Q: What does WC give for FeNi in Pm-3m?
A: The DOS within ~0.2 eV of EF is 1.606 states/eV per atom, the average Fermi velocity is 2.411 10⁵ m/s, the spin polarisation in the vicinity of the Fermi level is -81.14 % and the largest local magnetic moment (spin contribution) is 2.739 μB.
Measurements on FeNi (alloy, Fm-3m) find an ordered moment of 2.6 μB (for Fe, neutron diffuse scattering).

Q: What does PBEsol give for L12 YAl3 in Pm-3m?
A: The DOS within ~0.2 eV of EF is 0.317 states/eV per atom and the average Fermi velocity is 7.743 10⁵ m/s.

Task: estimate the PBEsol result for NbO6Sr2Ti in P4/mmm (at 8 GPa).
Answer: DOS within ~0.2 eV of EF 0.180 states/eV per atom

Task: estimate the PBE+D3(BJ) result for As2MgSn in R3m (remark: doubtful).
Answer: DOS within ~0.2 eV of EF 0.057 states/eV per atom

Task: estimate the PBEsol result for CoFe2Ni4Pt in Pmm2 (+1.5% uniaxial strain along [010]).
Answer: DOS within ~0.2 eV of EF 0.683 states/eV per atom, spin polarisation in the vicinity of the Fermi level -52.19 %, largest local magnetic moment (spin contribution) 2.884 μB, E(ε) − E(0) 1.654 meV atom⁻¹ and σ (uniaxial, tension positive) 3.227 GPa

Q: What does PBE give for NbMo2 in P-3m1 (+3% shear strain between [1-100] and [0001])?
A: The DOS within ~0.2 eV of EF is 0.559 states/eV per atom, the E(ε) − E(0) is 5.168 meV atom⁻¹ and the shear stress is 3.380 GPa.

Task: estimate the revPBE+D3(BJ) result for C3GePb4 in Amm2 (+2% uniaxial strain along [001]).
Answer: DOS within ~0.2 eV of EF 0.167 states/eV per atom

Task: estimate the r2SCAN result for Cu5NiSn2 in Pmm2 (+1.2% uniaxial strain along [001]).
Answer: DOS within ~0.2 eV of EF 0.326 states/eV per atom and σ (uniaxial, tension positive) 1.112 GPa

Task: estimate the LDA result for BCGeV in R3m.
Answer: DOS within ~0.2 eV of EF 0.589 states/eV per atom and average Fermi velocity 2.470 10⁵ m/s

Task: estimate the r2SCAN result for CaPb2 in P6_3/mmc (-3% biaxial strain in the (0001) plane).
Answer: DOS within ~0.2 eV of EF 0.378 states/eV per atom, E(ε) − E(0) 16.48 meV atom⁻¹ and mean in-plane normal stress in the tension-positive convention -1.099 GPa

Task: estimate the revTPSS result for CuLaO3Rb in Imm2 (at 8 GPa).
Answer: DOS within ~0.2 eV of EF 0.142 states/eV per atom

Task: estimate the PBEsol result for N2TaZr in R-3m (at 6 GPa).
Answer: DOS within ~0.2 eV of EF 0.342 states/eV per atom and average Fermi velocity 9.659 10⁵ m/s

Q: What does r2SCAN give for Ag3BiIn3Sb in Pm?
A: The DOS within ~0.2 eV of EF is 0.406 states/eV per atom.

Task: estimate the PBE result for CoNiSi2 in P2_1 (+1% uniaxial strain along [001]).
Answer: DOS within ~0.2 eV of EF 0.415 states/eV per atom, E(ε) − E(0) 0.626 meV atom⁻¹ and σ (uniaxial, tension positive) 1.957 GPa

Q: What does AM05 give for GeSiTiZr in Pm?
A: The DOS within ~0.2 eV of EF is 0.276 states/eV per atom.

Task: estimate the r2SCAN result for B2 PtTi.
Answer: DOS within ~0.2 eV of EF 1.325 states/eV per atom and average Fermi velocity 4.055 10⁵ m/s